When B replacing Ge in melilite-type MgBa2Ge2O7 (site fraction 1/4) is calculated with DFT-PBEsol, the theoretical largest energy gap near the Fermi level is 3.151 eV and the theoretical highest occupied to lowest unoccupied eigenvalue gap is 0.214 eV.
When In replacing Sc (14-fold site) in Sc3Se in #62 (site fraction 1/24) is calculated with DFT-r2SCAN, the unit-cell parameter a is 6.560 Å, the b-axis lattice constant is 8.739 Å, the cell length c is 6.065 Å, the mean dopant-site bond length (CN = 2) is 2.969 Å and the change in average atomic volume is -0.304 %.
When the (10-11) surface of V4C3 in R-3m (12.5 Å film) is calculated with DFT-PBEsol, the work function Φ is 4.75 eV.
When Mg3MnO4 in I4/mmm is calculated with DFT-HSE06 (remark: not the ground state), the net magnetization is 0.62 μB/atom.
We ran DFT-PBEsol on the (100) surface of SrLa2S2F4 in I4/mmm (8.0 Å film) and found that its ionisation energy is 4.93 eV.
We ran DFT-HSE06 on the (100) surface of Y3Ir in Pnma (7.2 Å film) and found that its theoretical electronic band gap is 0.00 eV. Experimentally, bulk Y3Ir (Pnma) has a band gap of 0 eV (metallic, no gap).
When Al replacing In in In2Ag2S3Se in #5 (site fraction 1/12) is calculated with DFT-r2SCAN, the unit-cell parameter a is 12.81 Å, the b-axis lattice constant is 5.902 Å, the cell length c is 5.983 Å, the mean dopant-site bond length (CN = 4) is 2.306 Å and the change in average atomic volume is -1.217 %.
We ran DFT-PBEsol on Bi4SrBaS12 in #12 and found that its enthalpy of mixing ΔH_mix from the P-31m end members BaBi2S6 and SrBi2S6 is 2.490 meV per atom.
We ran HISS on Cr substituting for Sb in SnSb2Te4 in R-3m (1 in 8) and found that its theoretical largest energy gap near the Fermi level is 0.347 eV, its theoretical highest occupied to lowest unoccupied eigenvalue gap is 0.347 eV, its net magnetic moment of the simulation cell (spin only) is 3 Bohr magnetons and its highest spin moment of any atom is 3.640 Bohr magnetons.
We ran MACE-MPA-0 (machine-learned potential) on RhIrBaP2 in #119 and found that its lowest zone-center optical phonon frequency (negative if imaginary) is 54.49 1/cm.
We ran GAM on Cr replacing Sn in SnTa3 in #223 (site fraction 1/8) and found that its density of states within about 0.4 eV of the Fermi energy is 0.921 states/eV per atom.
We ran GW (G₀W₀@r2SCAN) on α-Cu3V2O8 in P-1 and found that its theoretical largest energy gap near the Fermi level is 2.508 eV and its theoretical highest occupied to lowest unoccupied eigenvalue gap is 2.508 eV. Experimentally, it has a band gap of 2.18 eV (powder, diffuse reflectance).
We ran DFT-HSE06 on the (100) surface of NiAg2Cu4 in I4mm (6.9 Å film) and found that its density of states within about 0.2 eV of the Fermi energy is 0.249 states/eV per atom.
We ran DFT-PBEsol on K replacing Ba in cubic perovskite MoBaO3 in #221 (with 12.5% potassium) (remark: doubtful) and found that its density of states within about 0.4 eV of the Fermi energy is 0.350 states/eV per atom.
When Rh5Lu2B4 in #69 is calculated with DFT-r2SCAN, the density is 10.39 g/cc, the average nearest-neighbor distance ⟨d_NN⟩ is 2.268 Å, the unit-cell parameter a is 5.389 Å, the b-axis lattice constant is 9.548 Å, the cell length c is 11.27 Å and the avg. distance from Lu to its 21 NNs is 3.150 Å.
We ran DFT-r2SCAN on YFrO2 in #194 and found that its unit-cell parameter a is 3.576 Å and its cell length c is 13.90 Å.